Simulation summary

TaScBa2O6 (P4/mmm, no. 123), (001) biaxial strain, ε = -2.4% | DFT-r2SCAN | volume 13.6 Å³/atom
Zr5CuSn3 (P63/mcm) | DFT-PBEsol | volume 20.5 Å³/atom
GaIn3P4 (Cm, no. 8) | DFT-PBE | volume 25.0 Å³/atom
NiPtW2 (Pmmm, no. 47) | PET-OMat-S (machine-learned potential) | volume 14.6 Å³/atom
In2ScYN4 (Cm, no. 8), (100) biaxial strain, ε = +1% | DFT-r2SCAN | volume 13.1 Å³/atom
GeSiO4 (F-43m, no. 216) | PET-MAD-S 1.6 (machine-learned potential) | volume 18.7 Å³/atom
Tl3Au6Gd2 (R-3c, no. 167) | PBE+U | volume 23.8 Å³/atom
Al2In3As4P (R3m, no. 160) | MACE-MPA-0 (machine-learned potential) | volume 26.3 Å³/atom
AlIn3S4 (I-42m, no. 121) | PET-OMat-S (machine-learned potential) | volume 25.2 Å³/atom
LiNbO3-type FeInO3, (11-20) biaxial strain, ε = +1% | SevenNet-l3i5 (machine-learned potential) (remark: not the ground state) | volume 11.9 Å³/atom; vs lab value: unstrained FeInO3 (P63/mmc): volume 11.67 Å³/atom (296 K, diffraction)
CrCuRbN2 (P-4m2, no. 115) | PET-OMat-S (machine-learned potential) | volume 16.3 Å³/atom
PtHfSe3Te (P3m1, no. 156), (0001) biaxial strain, ε = -2% | PBE+D3(BJ) | volume 23.1 Å³/atom
Al6Cu2Rh (C2/m, no. 12), external pressure of 5 GPa | DFT-PBEsol | volume 15.7 Å³/atom
BiSn (P63/mmc, no. 194) | DFT-r2SCAN | volume 31.8 Å³/atom
GeSi2N4 (P21/m, no. 11), +1% [010] uniaxial strain | DFT-PBEsol | volume 11.1 Å³/atom
Rb5PI2 (P4/mmm, no. 123), external pressure of 2 GPa | PBE+D3(BJ) | volume 45.4 Å³/atom